{"formula": "C₁₂H₁₄N₄O₆Zn", "sg": "P1̄", "case": "at a pressure of 0.5 GPa", "xc": "SG4", "electron effective mass m* [m_0]": 1.76}
{"formula": "Eu1 Sb2 Zn2", "sg": "P3̄m1", "xc": "r²SCAN", "net spin moment [Bohr magnetons per atom]": 1.39, "experiment": "saturation moment per atom = 1.44 μB (trigonal CaAl2Si2-type, single crystal, in a saturating field, 2 K, SQUID magnetometry)"}
{"formula": "Hg2 Pb1 Te4 Zn1", "sg": "I4̄", "xc": "MACE-MPA-0 (machine-learned potential)", "mean atomic volume [A^3/atom]": 38.3}
{"formula": "C₂H₄S₂", "sg": "Pna2₁", "case": "at a pressure of 3 GPa", "xc": "HSE06+D3", "mean atomic volume [A^3/atom]": 11.5}
{"formula": "Co1 In3 Pd4", "sg": "P2/m", "case": "-0.8% isotropic strain within the (001) plane", "xc": "HSE", "calculated energy gap [eV]": 0.00}
{"formula": "Hg6 S1 Se2 Te3", "sg": "Pmm2", "case": "at the lattice parameters of Cd₆SSe₂Te₃", "xc": "GGA-PBEsol", "calculated energy gap [eV]": 0.00}
{"formula": "LiFeHfTiO6", "sg": "R3", "xc": "HSE", "calculated energy gap [eV]": 3.82}
{"formula": "C₄H₆N₂O₄", "sg": "P1̄", "case": "at a pressure of 3 GPa", "xc": "r2SCAN+D3(BJ)", "lattice constant a [Å]": 5.225, "cell parameter along the b axis [Å]": 6.843, "unit cell dimension c [Å]": 7.795, "density [g/cm^3]": 1.960, "average nearest-neighbour interatomic distance [Å]": 1.130, "shortest C–neighbor distance in the first coordination shell [Å]": 1.082, "experiment": "C4H6N2O4 (P-1): a = 5.503, b = 7.058, c = 8.272 Å (single crystal, 150 K, single-crystal X-ray diffraction, on the paper's own axes)"}
{"formula": "K2HgSnSe4", "sg": "I-42m", "xc": "r²SCAN", "reciprocal of the direction-averaged inverse hole effective mass [m_0]": 0.997, "G_VRH [GPa]": 12.85, "aggregate Young's modulus Y (VRH) [GPa]": 32.43, "c11 [GPa]": 38.53, "c12 [GPa]": 13.19}
{"formula": "Cr1 Ru4 V5", "sg": "P4/mmm", "xc": "GGA-PBEsol", "c33 [GPa]": 403.3, "c44 [GPa]": 100.4, "VRH Poisson's ratio": 0.333, "longitudinal wave velocity of the polycrystalline aggregate [km s⁻¹]": 6.656, "transverse acoustic velocity vT in polycrystalline form [km s⁻¹]": 3.333, "Debye temperature (elastic) [K]": 475.1}
{"formula": "Co1 Ga1 Ru1 Ta1", "sg": "F4̄3m", "xc": "GGA-PBEsol", "net spin moment [Bohr magnetons per atom]": 0.24}
{"formula": "Hf1 Pt4 Sb4 Ti2", "sg": "Ama2", "xc": "OFR2", "remark": "doubtful: it includes the strain energy of another functional's geometry", "heat of formation [eV/atom]": -0.84}
{"formula": "Mn1 Sb4 Se8", "sg": "R3̄m", "case": "+2.4% biaxial strain in (0001), no Poisson relaxation", "xc": "r²SCAN", "net spin moment [Bohr magnetons per atom]": 0.31}
{"formula": "Co6 W7", "sg": "R3̄m", "case": "-1.2% isotropic strain within the (101̄0) plane", "xc": "HSE", "calculated energy gap [eV]": 0.00}
{"formula": "Hg2 Pb1 Se4 Sn1", "sg": "R3m", "xc": "r²SCAN", "mean atomic volume [A^3/atom]": 25.9}
{"formula": "As4 Bi5 Te1", "sg": "Immm", "xc": "mBEEF", "calculated energy gap [eV]": 0.00}
{"formula": "Cu1 Ni3 V4", "sg": "Fmm2", "case": "-0.75% isotropic strain within the (001) plane", "xc": "GGA-PBEsol", "DOS near EF (about ±0.2 eV) [states/eV per atom]": 1.100, "strain energy per atom [meV atom⁻¹]": 1.616, "⟨σ∥⟩ (tension positive) [GPa]": -2.909}
{"formula": "Hf2 Pt1 S6", "sg": "R3̄", "case": "at a pressure of 2 GPa", "xc": "r2SCAN+D3(BJ)", "remark": "doubtful", "n(589 nm)": 3.763, "k at 589 nm": 1.421}
{"formula": "F1 O2 Pd1", "sg": "C222₁", "case": "-1.5% isotropic strain within the (010) plane", "xc": "HSE", "DOS near EF (about ±0.2 eV) [states/eV per atom]": 0.323}
{"formula": "Bi1 Na1 O6 Ti2", "sg": "P4mm", "xc": "AM05", "remark": "doubtful: it relaxed to a cell whose proportions differ from the given one's by over 8%", "mean atomic volume [A^3/atom]": 12.1}
{"formula": "C₂₂H₂₄S₂", "sg": "P1̄", "case": "at a pressure of 3 GPa", "xc": "SCC-DFTB+LJ (tight binding)", "remark": "doubtful", "reciprocal of the direction-averaged inverse hole effective mass [m_0]": 7.829}
{"formula": "Au4 In1 Mn3", "sg": "I4/mmm", "xc": "MACE-MPA-0 (machine-learned potential)", "remark": "not the ground state", "c44 [GPa]": 44.93, "VRH Poisson's ratio": 0.398, "longitudinal wave velocity of the polycrystalline aggregate [km s⁻¹]": 3.238, "transverse acoustic velocity vT in polycrystalline form [km s⁻¹]": 1.335, "Debye temperature (elastic) [K]": 173.1}
{"formula": "C₁₆H₂₈N₂O₂Zn", "sg": "C2", "xc": "rVV10", "heat of formation [eV/atom]": -0.26}
{"formula": "Kr", "sg": "Fm3̄m", "case": "at a pressure of 4 GPa", "xc": "rVV10", "VRH Poisson's ratio": 0.330}
{"formula": "NiAs-type MgTe", "sg": "P6₃/mmc", "case": "[112̄0] axis strained uniaxially by +1%", "xc": "HSE", "calculated energy gap [eV]": 1.44, "experiment": "unstrained MgTe (zincblende, F-43m): band gap = 3.4 eV (direct, low temperature)"}
{"formula": "Ga1 Y1 Zn4", "sg": "Cmmm", "xc": "HSE", "DOS near EF (about ±0.2 eV) [states/eV per atom]": 0.191}
{"formula": "Ag1 Hf4 In3", "sg": "I4/mmm", "xc": "PET-OMat-S (machine-learned potential)", "G_VRH [GPa]": 37.79, "aggregate Young's modulus Y (VRH) [GPa]": 100.6, "c11 [GPa]": 130.9, "c12 [GPa]": 81.64, "c13 [GPa]": 85.03, "c33 [GPa]": 132.1}
{"formula": "S6 Ti2 W1", "sg": "P3̄1m", "xc": "SCAN", "calculated energy gap [eV]": 0.00}
{"formula": "ZrSeTe", "sg": "I212121", "xc": "vdW-DF3-opt1", "remark": "doubtful: it relaxed to a cell whose proportions differ from the given one's by over 8%", "heat of formation [eV/atom]": -0.76}
{"formula": "nevskite (BiSe)", "sg": "P3̄m1", "case": "[11̄00] axis strained uniaxially by +1.5%", "xc": "r2SCAN+D3(BJ)", "average transverse strain [%]": -0.564}
{"formula": "Ba2Mg4Au2ZnCd", "sg": "P4mm", "xc": "r²SCAN", "heat of formation [eV/atom]": -0.42}
{"formula": "Al1 Au1 B4", "sg": "P6/mmm", "xc": "r²SCAN", "mean atomic volume [A^3/atom]": 9.5}